First-principles data

DFT-r2SCAN gives beta-NiMn a net magnetization of 2.37 Bohr magnetons per atom.
PBE0@PBE predicts that Ba3MgNb2O9 (P-3m1) (-1.2% uniaxial strain along [0001]) has a calculated Eg^dir of 5.557 eV.
DFT-PBE gives Hf4Zr6Cr3Ge (P63/mmc) a volume of 20.2 A^3/atom.
DFT-r2SCAN gives strontium titanium trioxide (Amm2) (+1.6% strain along [100], no Poisson relaxation) an E_strained − E_unstrained of 3.002 meV atom⁻¹ and a σ_uniaxial (tensile > 0) of 4.981 GPa.
PET-OMat-S+D3(BJ) (machine-learned potential) predicts that WMo3S8 (Imm2) has a volume of 17.5 A^3/atom.
DFT-PBEsol predicts that Pb2TiSnO6 (I4mm) (remark: doubtful) has an effective mass of electrons of 0.70 mₑ.
In the lab, unstrained Sc3CoC4 (Immm) shows a volume of 11.11 Å³/atom (293 K, diffraction). DFT-r2SCAN gives Sc3CoC4 (Immm) (-1% uniaxial strain along [100]) a volume of 11.0 A^3/atom.
r²SCAN+D3(BJ) gives Nb3ReS4Se4 (P3m1) (+2% (0001) biaxial strain) (remark: doubtful) a DOS near EF (about ±0.4 eV) of 0.636 states/eV per atom.
DFT-PBEsol gives Cu3S2Se (P-6m2) (ε_[0001] = +1.2%, uniaxial) a DOS near EF (about ±0.4 eV) of 0.303 states/eV per atom and an E_strained − E_unstrained of 0.734 meV atom⁻¹.
In the lab, LiNbO3 (R3c) shows a smallest direct gap of 4.3 eV (single crystal, 298 K, direct transition). PW91 predicts that paraelectric lithium metaniobate (R-3c) has a calculated Eg^dir of 2.319 eV.
DFT-PBE gives LaTiO3 (P3m1) a ΔEf of -2.89 eV per atom.
DFT-PBE predicts that C3Si5 (P3m1) has a theoretical density of 3.111 g/cm3, a nearest-neighbor distance averaged over all atoms of 1.897 Å, a lattice constant a of 2.758 Å, a c-axis lattice parameter of 14.30 Å and an average distance from the C site to its 4 nearest neighbors of 1.761 Å.
PET-OMat-S (machine-learned potential) gives AlBNP (P3m1) (-1% (0001) biaxial strain) an E_strained − E_unstrained of 2.860 meV atom⁻¹ and an average in-plane stress (tensile positive) of -4.092 GPa.
PET-OMat-S (machine-learned potential) predicts that Ru3RhCo2Al6 (Cmmm) has a Hill shear modulus of 111.6 GPa, an E_VRH of 279.6 GPa, a polycrystalline Poisson's ratio ν (Hill average) of 0.253, a longitudinal acoustic velocity (polycrystalline average) of 6.781 km s⁻¹, a transverse sound velocity vt of the polycrystalline aggregate of 3.902 km s⁻¹ and an elastic-constant Debye temperature TD of 549.4 K.
DFT-r2SCAN gives a sheet of Pd2TeSeS2 (+1% biaxial strain in its plane) (remark: doubtful) an E_vac − E_CBM of 4.25 eV.
DFT-r2SCAN gives TiTaO4 (P-421m) (-2.25% biaxial strain in the (001) plane) a volume of 11.1 A^3/atom.